Calculated properties

* LuAl2Ga6 (space group P6/mmm): SevenNet-0 (machine-learned potential) cell volume per atom 18.2 Å³ per atom
* InSbTe3 (space group Cmm2): r2SCAN+D3(BJ) cell volume per atom 32.5 Å³ per atom
* AgCu2LaBi2 (space group P-3m1): DFT-PBEsol cell volume per atom 21.8 Å³ per atom
* In3Ga3PAs5 (space group R3), -1% axial strain in the [0001] direction: DFT-r2SCAN cell volume per atom 25.0 Å³ per atom
* Be4FeSi (space group F-43m): PET-OMat-S (machine-learned potential) cell volume per atom 8.4 Å³ per atom
* LaPd (space group Cmcm): DFT-PBEsol cell volume per atom 24.5 Å³ per atom
* Sc2MnCuGa4 (space group Amm2): SevenNet-l3i5 (machine-learned potential) cell volume per atom 16.4 Å³ per atom
* C28H14O6 (space group P21/c), under 4 GPa pressure: rVV10 (remark: doubtful: the cell isn't fully relaxed) cell volume per atom 8.4 Å³ per atom; vs measured: C28H14O6 (P21/c) at ambient pressure: volume 10.24 Å³/atom (diffraction)
* MnCo2PdNi4 (space group Pmmm): DFT-PBEsol cell volume per atom 11.2 Å³ per atom
* Zr6CN4O (space group C2): DFT-r2SCAN cell volume per atom 12.3 Å³ per atom
* CaCuFeGe2 (space group I-4m2): DFT-r2SCAN (remark: not the ground state; doubtful) cell volume per atom 17.4 Å³ per atom
* NaAgMnTe2 (space group Cm), under 1.5 GPa pressure: DFT-r2SCAN cell volume per atom 26.3 Å³ per atom
* LaYAg3Zn (space group Cm), biaxially strained by +1% in the (100) plane: SevenNet-l3i5 (machine-learned potential) cell volume per atom 23.3 Å³ per atom
* SrRuO3 (monostrontium ruthenate) (space group Imma), biaxially strained by +1% in the (010) plane: DFT-r2SCAN cell volume per atom 12.4 Å³ per atom; vs measured: unstrained SrRuO3 (Pnma): volume 12.08 Å³/atom (diffraction)
* CdAuP (space group P63/mmc): BLYP cell volume per atom 22.6 Å³ per atom
* C15H10O2 (space group P-1), under 0.5 GPa pressure: r2SCAN+D3(BJ)-ATM (remark: doubtful: the cell isn't fully relaxed) cell volume per atom 9.0 Å³ per atom; vs measured: C15H10O2 (P-1) at ambient pressure: volume 9.78 Å³/atom (296 K, diffraction)